Calculated properties

- Al2CuTe4Tl (Amm2): HSE06+D3 calculated minimum direct band gap 1.36 eV, ρ 5.88 g/cm³
- monoclinic europium oxyhydroxide: r2SCAN heat of formation -2.40 eV/atom
- germanium (dopant: gallium, concentration: 10^20.16 atoms/cm³, growth temperature: 900 °C): HSE (25% exact exchange in Si, 33% in Ge) acceptor transition level relative to the VBM 0.00983 eV
- crystal of GaAs grown at anion share 0.5 and a temperature of 850 °C, with beryllium doping of 10^19.85 per cm³: HSE (33% exact exchange) with PBEsol spin-orbit shift acceptor transition level relative to the VBM 0.0205 eV
- K2PdAs2 (Cmcm): HSE06 calculated VBM–CBM gap 1.56 eV
- Cr³⁺ in Rb2NaGaF6: our DFT code and PySCF (periodic CASCI) ²E energy 1.954 eV, ⁴T_2 absorption band maximum 1.824 eV, energy of the emitted photon 1.412 eV
- (Be, Te) co-doped GaAs–25% AlAs (10^18.6 cm⁻³ Be, 10^17.4 cm⁻³ Te) annealed at 400 °C after growth at 400 °C in 10^−1 bar of hydrogen at anion share 1: our DFT code (r2SCAN) log₁₀(p/cm⁻³) 18.57, supersaturation in energy terms 0.00589 eV
- BPrS3 (Pna2_1): r2SCAN bulk elastic modulus 59 GPa
- BrOTl (Pmmn): r2SCAN+rVV10 heat of formation -0.73 eV/atom
- AuPt3ThU (P-4m2): r2SCAN heat of formation -1.01 eV/atom
- P13Se11Zr12 (Pmm2): r2SCAN+rVV10 heat of formation -1.30 eV/atom
- crystal of WSe2 grown at anion share 0.55 and a temperature of 1100 °C, with niobium doping of 10^20.51 per cm³: our DFT code (r2SCAN) log₁₀(p/cm⁻³) 20.51, acceptor transition level relative to the VBM 0.0823 eV, log10 dopant solubility [cm^-3] 21.08, supersaturation in energy terms -0.383 eV
- Chevrel MgMo6S8: r2SCAN ρ 5.20 g/cm³, energy above the lowest-energy combination of other phases 31 meV per atom, cohesive energy (E_coh) 4.83 eV/atom, density of states at the Fermi level 0.61 per eV per atom
- BaGa2Si2 (I4/mmm): r2SCAN net magnetic moment μ 0.00 Bohr magnetons per atom
- arsenic-doped ZnTe containing 10 mol% CdTe, with a dopant concentration of 10^19.3 cm⁻³, grown at 1000 °C and anion share 0.2: HSE (33% exact exchange) defect energies in mass action log₁₀(p/cm⁻³) 19.28, log₁₀(compensating charge density/cm⁻³) 17.81
- NiS2Zr (P3m1): HSE06 calculated minimum direct band gap 1.10 eV, ρ 5.25 g/cm³
- Ir5Ni3 (P-4m2): r2SCAN net magnetic moment μ 0.00 Bohr magnetons per atom
- Si, doped with 10^20 cm⁻³ B, grown at 1200 °C: our DFT code (r2SCAN) (remark: an upper limit) log₁₀(compensating charge density/cm⁻³) 12
- orthorhombic osmium diboride: r2SCAN+rVV10 volume 9.1 Å³ per atom; vs observed: volume 9.18 Å³/atom (diffraction)
- Ni2ScZn (Fm-3m): r2SCAN heat of formation -0.40 eV/atom
- crystal of GaSe grown at anion share 1 and a temperature of 900 °C, with zinc doping of 10^17.5 per cm³: our DFT code (r2SCAN) log₁₀(p/cm⁻³) 16.94, acceptor transition level relative to the VBM 0.149 eV, log10 dopant solubility [cm^-3] 18.46, supersaturation in energy terms -0.337 eV
- O6PbSnTi2 (R3), (0001) facet: r2SCAN+rVV10 surface energy 0.23 J/m^2
- CaCl5Cs3 (I4/mcm): r2SCAN net magnetic moment μ 0.00 Bohr magnetons per atom
- cubic (3C) AlN film 7 microns thick with a dopant density of 1 x 10^16 cm^-3: VASP (PBE) breakdown voltage V_B 1690 V, peak field E_pk at the breakdown voltage 3.18 MV/cm, log10 tunnel current at BV -10.9 A/cm², electron v_d at breakdown 1.04 10⁷ cm/s
- AsBaNbO5 (Pnma): r2SCAN volume 15.7 Å³ per atom
- Na2DyCl5 (P21/c): r2SCAN+rVV10 volume 26.7 Å³ per atom
- MoOsRhV (P2/m): r2SCAN ρ 12.95 g/cm³, energy above the lowest-energy combination of other phases 117 meV per atom, cohesive energy (E_coh) 6.14 eV/atom, density of states at the Fermi level 0.84 per eV per atom
- Mo3Sc (Pm-3n): r2SCAN ρ 8.25 g/cm³, energy above the lowest-energy combination of other phases 213 meV per atom, cohesive energy (E_coh) 5.02 eV/atom, density of states at the Fermi level 0.43 per eV per atom
- Al2LaLuO6 (Pmn2_1): DD-r2SCANH with spin-orbit coupling DD-r²SCANH direct–fundamental gap difference E_g,dir − E_g 0.00 eV
- ThCl (thorium monochloride) (R-3m): optB86b-vdW volume 30.4 Å³ per atom
- B4HfMg3 (P-6m2): PBEsol heat of formation -0.42 eV/atom
- HfHg (P4/nmm), no spin: r2SCAN ρ 14.69 g/cm³, cohesive energy (E_coh) 3.50 eV/atom, density of states at the Fermi level 0.693 per eV per atom